When CuBiZrS4 (space group Imma) (at 2 GPa) is calculated with PBEsol (remark: without LO-TO splitting), the highest zone-center phonon frequency is 357 cm⁻¹.

We ran PET-OMAD-S+D3(BJ) (machine-learned potential) on BiSbTe3 (space group P2/m, No. 10) (pressurized to 1.5 GPa) (remark: without LO-TO splitting) and found that its highest zone-center phonon frequency is 160 cm⁻¹. When BiSbTe3 (alloy, R-3m) at ambient pressure is measured, the highest zone-centre phonon is 155.5 cm⁻¹ (Raman).

When Au4Sn2Se3STe2 (space group P1, No. 1) (at the lattice parameters of Ag4Sn2Se3STe2) is calculated with r²SCAN (remark: without LO-TO splitting), the highest zone-center phonon frequency is 352 cm⁻¹.

When Cd4HgZnSe6 (space group P3m1) is calculated with MACE-MPA-0 (machine-learned potential) (remark: without LO-TO splitting), the highest zone-center phonon frequency is 198 cm⁻¹.

We ran PET-MAD-S 1.6 (machine-learned potential) on InGaAl3As5 (space group Imm2) (remark: without LO-TO splitting) and found that its highest zone-center phonon frequency is 389 cm⁻¹.

We ran PBEsol on Pd7Sn (space group Fm-3m, No. 225) (remark: without LO-TO splitting) and found that its highest zone-center phonon frequency is 228 cm⁻¹.

When Os2N (space group P63/mmc, No. 194) is calculated with PET-OMat-S (machine-learned potential) (remark: without LO-TO splitting), the highest zone-center phonon frequency is 377 cm⁻¹.

When Pb2CdSnTe4 (space group R-3m) is calculated with r²SCAN (remark: without LO-TO splitting), the highest zone-center phonon frequency is 130 cm⁻¹.